DFT results

## antifluorite magnesium plumbide
PET-OMAD-S (machine-learned potential) results
bulk modulus: 39 GPa
measured: bulk modulus 38.6 GPa (Voigt average from measured stiffnesses)

## L10 AuCu, P = 9 GPa
PET-OMAD-S (machine-learned potential) results
bulk modulus: 204 GPa
measured: AuCu (alloy, Fm-3m) at ambient pressure: bulk modulus 163 GPa ((C11+2C12)/3 from measured elastic constants)

## cubic CdF$_8$Pb$_3$ [Pm$\bar{3}$m]
DFT-PBE results
bulk modulus: 73 GPa

## rock salt scandium antimonide, P = 4.5 GPa
PET-OMAD-S (machine-learned potential) results
bulk modulus: 86 GPa
measured: ScSb (Fm-3m): bulk modulus 58 GPa (powder, synchrotron X-ray diffraction under pressure)

## trigonal BInP$_2$ [P3m1]
PET-OMAD-S (machine-learned potential) results
bulk modulus: 89 GPa

## trigonal SSn$_3$Te$_2$ [P$\bar{3}$m1]
DFT-PBEsol results
bulk modulus: 51 GPa

## cubic CaLi [Pm$\bar{3}$m]
DFT-PBEsol results
bulk modulus: 17 GPa

## NaCl-type cesium fluoride
DFT-PBE results
bulk modulus: 25 GPa
measured: bulk modulus 23.89 GPa (NaCl structure, 298 K, from single-crystal elastic constants)

## 2H-silicon carbide, (11$\bar{2}$0) in-plane biaxial strain of -0.8%
DFT-PBEsol results
bulk modulus: 234 GPa
measured: unstrained SiC (β (3C), F-43m): bulk modulus 211 GPa (298 K, from elastic constants)

## cubic AlMoTiW [F$\bar{4}$3m]
EAM (force field) results
bulk modulus: 161 GPa

## defect chalcopyrite zinc aluminum selenide, in the CdAl$_2$Se$_4$ lattice
DFT (LDA) results
bulk modulus: 34 GPa
measured: ZnAl2Se4 (defect chalcopyrite, I-4): bulk modulus 43.7 GPa (second-order Birch-Murnaghan fit, high-pressure X-ray diffraction)

## Ti4C3N [Pm-3m]
PET-OMAD-S (machine-learned potential) results
bulk modulus: 262 GPa

## NiBe [Pm-3m]
DFT-PBEsol results
bulk modulus: 197 GPa

## cubic Pd$_3$Rh [Pm$\bar{3}$m]
DFT-PBEsol results
bulk modulus: 228 GPa

## half-Heusler NbRuSb [F-43m]
DFT-PBEsol results
bulk modulus: 186 GPa

## tetragonal N$_3$TiVZr [I4mm]
DFT-PBEsol results
bulk modulus: 279 GPa

## tetragonal C$_2$HfTa [P4/mmm], superlattice period 1 + 1
DFT-PBEsol results
bulk modulus: 297 GPa

## BaCd3F8 [Pm-3m]
DFT (LDA) results
bulk modulus: 108 GPa

## trigonal AuGaPdSb [P3m1]
DFT-PBEsol results
bulk modulus: 112 GPa

## rock salt lanthanum antimonide [Fm$\bar{3}$m]
DFT (r2SCAN) results
bulk modulus: 55 GPa
measured: bulk modulus 71.5 GPa

## HgZn2Se2Te [P3m1]
PET-OMAD-S (machine-learned potential) results
bulk modulus: 53 GPa

## TaW3 [Cmmm]
PET-MAD-S 1.6 (machine-learned potential) results
bulk modulus: 210 GPa

## silicon-II
PET-OMAD-S (machine-learned potential) results
bulk modulus: 112 GPa
measured: Si (diamond, Fd-3m): bulk modulus 98 GPa

## rock-salt RbBr [Fm-3m]
DFT-PBE results
bulk modulus: 12 GPa
measured: bulk modulus 16 GPa (4.2 K)

## tetragonal AlN$_2$Sc [P4/mmm]
DFT-PBEsol results
bulk modulus: 227 GPa

## α-cesium chloride [Pm$\bar{3}$m], P = 1.5 GPa
DFT-PBEsol results
bulk modulus: 26 GPa
measured: CsCl (Pm-3m) at ambient pressure: bulk modulus 18.2 GPa (295 K, average of room-temperature measurements in Landolt-Börnstein)

## tetragonal Al$_2$As$_2$InSb [I$\bar{4}$m2]
PET-OMAD-S (machine-learned potential) results
bulk modulus: 57 GPa

## tetragonal AlGa$_2$PSb$_2$ [I$\bar{4}$m2]
PET-OMat-S (machine-learned potential) results
bulk modulus: 52 GPa

## trigonal Ge$_3$Si [P3m1]
DFT-PBEsol results
bulk modulus: 74 GPa

## cubic Pb$_4$SeTe$_3$ [Pm$\bar{3}$m]
PET-OMAD-S (machine-learned potential) results
bulk modulus: 45 GPa

## CsCl-type RbI [Pm-3m]
DFT-PBEsol results
bulk modulus: 14 GPa
measured: bulk modulus 13.7 GPa (extrapolated to zero pressure, where this structure is unstable, at 300 K, by x-ray diffraction under compression, on a polycrystal)

## tetragonal Al$_2$AsP [P$\bar{4}$m2], (001) in-plane biaxial strain of +3%
DFT-PBEsol results
bulk modulus: 70 GPa